AlB7N7P in #44; MACE-MPA-0 (machine-learned potential) (remark: doubtful: it includes the strain energy of another functional's geometry); formation energy -0.43 eV/atom
BiCoZr in #216, under uniaxial strain of -1.5% in the [001] direction; DFT (PBEsol); mean atomic volume 19.1 Å³ per atom
ZnMgSeTe in #25; DFT (PBEsol) (remark: without LO-TO splitting); ω_max(Γ) 284 cm-1
TaW2 in Fmmm, +0.75% uniaxial strain along [010]; PET-OMAD-S (machine-learned potential); mean atomic volume 16.3 Å³ per atom
HfFe2BaO6 in #123; DFT (PBEsol); formation energy -2.04 eV/atom
Nb3W3C2N4 in Cm, +0.75% biaxial strain in the (001) plane; r2SCAN meta-GGA; unit-cell edge length a 12.38 angstrom; cell length b 2.959 angstrom; lattice parameter c 7.533 angstrom; crystallographic density D_x 11.92 g cm⁻³; average nearest-neighbour interatomic distance 2.174 angstrom; shortest bond length from N to its first coordination sphere 2.165 angstrom
LiPtSb3 in #107; PBE+D3(BJ); density of electronic states g(E) within roughly 0.2 eV on either side of the Fermi level 0.485 states/eV per atom
TiRu2PbO6 in #146; CHGNet 0.3.0 (machine-learned potential); elastic tensor component C44 20.85 GPa; Poisson's ratio ν_H in the Hill approximation 0.423; aggregate compressional wave velocity V_P 4.763 km s⁻¹; polycrystalline transverse sound velocity 1.741 km s⁻¹; θ_D^el 256.4 K
Sb2RuAlO6 in #12; DFT (PBEsol); unit-cell edge length a 5.795 angstrom; cell length b 5.311 angstrom; lattice parameter c 7.576 angstrom; crystallographic density D_x 6.668 g cm⁻³; average nearest-neighbour interatomic distance 1.939 angstrom; lattice angle β of the conventional cell 92.76 °
Cs3As in #225, under 2 GPa; HSE06 hybrid DFT; calculated E_g 1.25 eV
AlLaH6 in #166, biaxial ε_∥ = +0.5%, (0001) plane; DFT (PBEsol); calculated minimum direct energy gap 2.904 eV
Sn2AuNi in #164; r2SCAN meta-GGA; density of electronic states g(E) within roughly 0.2 eV on either side of the Fermi level 0.424 states/eV per atom; mean carrier speed at the Fermi energy 7.764 10⁵ m/s
PtPb in P63/mmc, -0.5% biaxial strain in the (10-10) plane; DFT (PBEsol); mean atomic volume 21.7 Å³ per atom [measured: unstrained PtPb (P63/mmc): volume 21.49 Å³/atom (diffraction)]
CuBr, 2D sheet; PBEsol+D3; average in-plane Young's modulus Y_2D 20.31 N/m
Na2Cs2Sb2O5 in #8; PBE+D4 (remark: doubtful: it includes the strain energy of another functional's geometry); formation energy -1.35 eV/atom
NiWSi in #38, under 12 GPa; DFT (PBEsol); density of electronic states g(E) within roughly 0.4 eV on either side of the Fermi level 0.569 states/eV per atom